DFT results

B1WC gives the P_S defect (next to 2 Hg and 4 Mg) in HgMg3S4 (Cmmm, no. 65) (1 of 16 replaced) (remark: doubtful) a calculated widest gap near the Fermi level of 0.643 eV, a net spin moment of the cell of 0.250 μB and a largest spin moment on one atom of 0.058 μB.

HSE06 predicts that Zn substituting for Cu in spinel GeCu2O4 (I41/amd) (1 in 8) (remark: not the ground state) has a calculated widest gap near the Fermi level of 3.042 eV, a calculated gap between filled and empty levels of 3.042 eV and a largest spin moment on one atom of 0.766 μB.

HSE06 gives the Ge_Ga defect in GaLaOSe2 (Pca2_1, no. 29) (1 of 8 replaced) a calculated widest gap near the Fermi level of 1.007 eV, a calculated gap between filled and empty levels of 0.718 eV, a net spin moment of the cell of 1 μB and a largest spin moment on one atom of 0.174 μB.

In the lab, undoped SnS1.2Se0.8 (alloy, P-3m1) shows an optical gap of 1.71 eV (300 K, piezoreflectance). HSE06+D3(BJ) predicts that the neutral Vac_Sn defect (site 1 of 5) in Sn5S6Se4 (P3m1, no. 156) (45-atom simulation cell) has a calculated widest gap near the Fermi level of 0.783 eV and a calculated gap between filled and empty levels of 0.783 eV.

r2SCANh gives AgBC4N4 (silver tetracyanoborate) (P-43m, no. 215) a calculated widest gap near the Fermi level of 5.611 eV and a calculated gap between filled and empty levels of 5.611 eV.

GGA-PBEsol predicts that the neutral Vac_Mg defect (site 1 of 3) in Zn2CdMg3Te6 (Cm, no. 8) (36-atom simulation cell) has a calculated widest gap near the Fermi level of 1.356 eV and a calculated gap between filled and empty levels of 0.000 eV.

HSE06 predicts that the neutral Li_i defect in Zn3CdBe3S7 (R3m, no. 160) (42-atom simulation cell) has a calculated widest gap near the Fermi level of 2.816 eV and a calculated gap between filled and empty levels of 0.000 eV.

In the lab, KLaS2 (R-3m) shows an optical gap of 3.82 eV (at room temperature, from the photoluminescence excitation spectrum, on a lightly Eu-doped single crystal). GW (G₀W₀@HSE06) gives KLaS2 (potassium lanthanum sulfide) (R-3m, no. 166) a calculated widest gap near the Fermi level of 4.460 eV and a calculated gap between filled and empty levels of 4.460 eV.

HSE06 predicts that the Sn_Pd defect in GaCuPdO4 (Imma, no. 74) (1 of 4 replaced) has a calculated widest gap near the Fermi level of 1.050 eV and a calculated gap between filled and empty levels of 1.050 eV.

In the lab, undoped AgAlO2 (3-layer polytype, R-3m) shows a band gap of 3.2 eV (powder, diffuse reflectance). r²SCAN gives Nb substituting for Al in delafossite AgAlO2 (R-3m) (1 in 13) a calculated widest gap near the Fermi level of 1.425 eV and a calculated gap between filled and empty levels of 0.030 eV.

Experiment gives SiC (F-43m) a band gap of 2.3 eV (3C, indirect). HSE06 gives 3C-carborundum (F-43m, no. 216) a calculated widest gap near the Fermi level of 2.224 eV and a calculated gap between filled and empty levels of 2.224 eV.

r²SCAN predicts that the As_S defect (site 2 of 3) in ZnSr2S3 (Pnma, no. 62) (1 of 24 replaced) has a calculated widest gap near the Fermi level of 1.453 eV and a calculated gap between filled and empty levels of 0.499 eV.

HSE06 gives the neutral Vac_K defect in AuAgK4P2 (C2/m, no. 12) (32-atom simulation cell) a calculated widest gap near the Fermi level of 1.392 eV, a calculated gap between filled and empty levels of 0.000 eV, a net spin moment of the cell of 1 μB and a largest spin moment on one atom of 0.142 μB.

DD-RSH-CAM gives NbCl2BrI (Immm) a calculated widest gap near the Fermi level of 2.558 eV and a calculated gap between filled and empty levels of 2.558 eV.

PBEsol0 gives the neutral S_i defect in NbS2F2 (P-1, no. 2) (30-atom simulation cell) a calculated widest gap near the Fermi level of 3.121 eV and a calculated gap between filled and empty levels of 3.121 eV.

MS-PBEl gives the neutral Vac_O defect in La3SeO3 (R-3, no. 148) (28-atom simulation cell) a calculated widest gap near the Fermi level of 2.107 eV and a calculated gap between filled and empty levels of 0.271 eV.

MS1 predicts that the Ga_Al defect (site 2 of 3) in Al3InTe4 (P6_3mc, no. 186) (1 of 18 replaced) has a calculated widest gap near the Fermi level of 1.184 eV and a calculated gap between filled and empty levels of 1.184 eV.

HSE06 gives SnPb6Se4Te3 (Cm, no. 8) a calculated widest gap near the Fermi level of 0.621 eV and a calculated gap between filled and empty levels of 0.621 eV.

r²SCAN predicts that the neutral Vac_Cd defect (site 4 of 5) in ZnCd5S3Se3 (Cm, no. 8) (24-atom simulation cell) (remark: doubtful: the moment doesn't fit the electron count, so bands are partly filled on this k-mesh) has a calculated widest gap near the Fermi level of 1.425 eV and a calculated gap between filled and empty levels of 0.000 eV.

In experiments on GaP0.75As0.25 (alloy, F-43m), the band gap is 2.12 eV (300 K, indirect, single-crystal epitaxial film, optical measurement). LDA gives the Te_P defect (site 1 of 3) in Ga4P3As (Cc, no. 9) (1 of 12 replaced) a calculated widest gap near the Fermi level of 0.737 eV and a calculated gap between filled and empty levels of 0.000 eV.

HSE06 predicts that Ag substituting for Na (5-fold site) in Na2MnP2O7 (P-1) (1 in 8) has a calculated widest gap near the Fermi level of 4.573 eV, a calculated gap between filled and empty levels of 4.573 eV, a net spin moment of the cell of 20 μB and a largest spin moment on one atom of 4.474 μB.

GGA-PBEsol predicts that the neutral Vac_Br defect in Zn2PBr (I-42d, no. 122) (32-atom simulation cell) has a calculated widest gap near the Fermi level of 1.159 eV and a calculated gap between filled and empty levels of 0.000 eV.

HSE06 predicts that the N_O defect (2-fold site) in GdSeO3Cl (Pnma, no. 62) (1 of 12 replaced) has a calculated widest gap near the Fermi level of 2.884 eV, a calculated gap between filled and empty levels of 2.595 eV, a net spin moment of the cell of 29 μB and a largest spin moment on one atom of 6.946 μB.

HSE12 gives the Co_Li defect in GaCaLiN2 (P2_1/c, no. 14) (x_Co = 12.5%) a calculated widest gap near the Fermi level of 2.252 eV, a calculated gap between filled and empty levels of 2.252 eV, a net spin moment of the cell of 2 μB and a largest spin moment on one atom of 1.919 μB.